Simulation summary

1. BeCaSnSiP4 (I-4): MGGAC computed band-gap energy 1.82 eV
2. Sc2Si (P-3m1): HSE06+D3(BJ) computed band-gap energy 0.00 eV
3. MgCdZnO3 (P3m1), -0.75% uniaxial strain along [1-100]: DD-r2SCANH computed band-gap energy 2.29 eV
4. ScRhPtPd intermetallic (Pmmm): HSEsol+SOC computed band-gap energy 0.00 eV
5. magnesium copper indium selenide (Mg2CuInSe4) (Cm): optB88-vdW computed band-gap energy 0.00 eV
6. Mg4OSe7 (R3): r²SCAN computed band-gap energy 1.49 eV
7. KMgAgTe2 (I-4m2): r2SCAN+D4 computed band-gap energy 1.97 eV
8. hafnium magnesium nitride (Hf2MgN) (Cmcm), lattice fixed to that of Hf2ZnN: r²SCAN computed band-gap energy 0.00 eV
9. wurtzite InP (P63mc), -1.6% uniaxial strain along [11-20]: HSE06 computed band-gap energy 1.39 eV [experiment: InP (P63mc): band gap = 1.42 eV (nanostructure, 300 K, photoluminescence)]
10. tin selenide (SnSe) (Cmc21): HSE06 computed band-gap energy 0.96 eV [experiment: SnSe (Pnma): band gap = 0.91 eV (300 K, optical absorption edge)]
11. MgPb4SSe4 (R3m): PBEsol computed band-gap energy 0.66 eV
12. CrRh4 (I4/m), -1% uniaxial strain along [100]: PBEsol+DMFT computed band-gap energy 0.00 eV
13. InMoO4F (C2/m), +1.5% uniaxial strain along [001]: optB86b-vdW computed band-gap energy 3.93 eV
14. Ca3GeO (Imma), biaxially strained by +2.25% in the (001) plane: HSE06 computed band-gap energy 0.59 eV [experiment: unstrained Ca3GeO (Imma): band gap = 0.8 eV (powder, diffuse reflectance)]
15. bismuth indium sulfide (BiInS3) (P21/m): DD-r2SCANH computed band-gap energy 2.10 eV [experiment: BiInS3 (Pnma): band gap = 1.3 eV (film, 500 nm, optical absorption)]
16. K2BiIO6 (Fm-3m): PBEsol+D3(BJ) computed band-gap energy 1.37 eV
17. copper scandium sulfide (CuScS2) (I-42d), lattice fixed to that of CuInS2: HSE12s computed band-gap energy 2.46 eV [experiment: unstrained CuScS2 (P3m1): band gap = 2.05 eV (powder, diffuse reflection spectroscopy)]
18. manganese cadmium selenide (MnCdSe2) (R-3m), lattice fixed to that of MnHgSe2: HSE06 computed band-gap energy 0.00 eV
19. strontium magnesium platinum germanide (SrMgPtGe2) (I-4m2): WC computed band-gap energy 0.00 eV
20. ω-Nb, ε_[1-100] = -1.5%, uniaxial: r²SCAN computed band-gap energy 0.00 eV [experiment: unstrained Nb (Im-3m): band gap = 0 eV (a metal, no gap)]
21. tin germanide (SnGe) (P4/nmm): optB88-vdW computed band-gap energy 0.00 eV
22. wurtzite AlP (P63mc), 1.5 GPa: AK13 computed band-gap energy 3.14 eV [experiment: AlP (phase not stated) at ambient pressure: band gap = 2.5 eV (at 0 or 4 K)]
23. La2PdPt (Amm2): HSE06 computed band-gap energy 0.00 eV
24. MgZnS2 (Pna21), +1% biaxial strain in the (001) plane: r²SCAN computed band-gap energy 3.37 eV
25. wurtzite ZnSe (P63mc), -4.5% biaxial strain in the (10-10) plane, other dimensions held: HISS computed band-gap energy 3.30 eV [experiment: unstrained ZnSe (wurtzite, P63mc): band gap = 2.8 eV (0 K, direct)]
26. zinc bismuth iodide (Zn3BiI3) (Pm), lattice fixed to that of Zn3SbI3: HSE06 computed band-gap energy 1.10 eV
27. BrH3Si (Cmc21), 1 GPa: GW (G0W0@PBE) computed band-gap energy 7.21 eV
28. AgCu5Sn2 intermetallic (Amm2): r²SCAN computed band-gap energy 0.00 eV
29. BMg3N3 (P4/mmm), ε_[001] = +1%, uniaxial: vdW-DF3-opt1 computed band-gap energy 0.31 eV
30. cesium potassium hydride (CsKH2) (R3m): HSE06 computed band-gap energy 3.68 eV
31. Pt3Cd2Cu intermetallic (P-3m1): HISS computed band-gap energy 0.00 eV
32. WMoRu3Ag3 intermetallic (Amm2): HISS computed band-gap energy 0.00 eV